Calculated properties

1. MgSnPAs in Cc, #9: PBEsol K$_0$ 55 GPa
2. YNi$_3$Mn$_2$ in P6/mmm, #191: PBEsol density of states within about 0.2 eV of the Fermi energy 0.848 states/eV per atom, spin polarization near E$_F$ -12.82 %, polycrystalline shear modulus in the Voigt-Reuss-Hill approximation 74.71 GPa, Hill-averaged Young's modulus 186.6 GPa, C11 210.6 GPa, C12 56.68 GPa
3. YHOSe in P2$_1$/m, #11, -1.5% isotropic strain within the (001) plane: HSE06 unit-cell edge length a 5.613 Å, lattice parameter b 3.939 Å, c 6.501 Å, crystallographic density D$_x$ 4.660 g cm⁻³, average nearest-neighbor distance 1.763 Å, d$_{min}$(Se–first shell) 2.775 Å
4. VRuCoSi$_3$ in R3m, #160: SevenNet-0 (machine-learned potential) lowest zone-center optical phonon frequency (negative if imaginary) 68.19 cm^-1
5. PbZn$_3$Se$_2$Te$_2$ in Cm, #8: PET-OMAD-S (machine-learned potential) (remark: without LO-TO splitting) highest Γ-point phonon frequency 220 cm^-1
6. BiNbO$_4$ in P2/c, #13, in the InNbO$_4$ lattice: HSE06 lowest zone-center optical phonon frequency (negative if imaginary) 85.18 cm^-1
7. VTaGe$_4$ in C2/m, #12, P = 10 GPa: PBEsol density of states within about 0.2 eV of the Fermi energy 0.325 states/eV per atom
8. CdS in P4$_2$/mnm, #136, [110] axis strained uniaxially by -3.6%: PET-MAD-S 1.6 (machine-learned potential) V/N 26.2 A^3/atom; vs experiment: unstrained CdS (F-43m): volume = 24.81 Å³/atom (diffraction)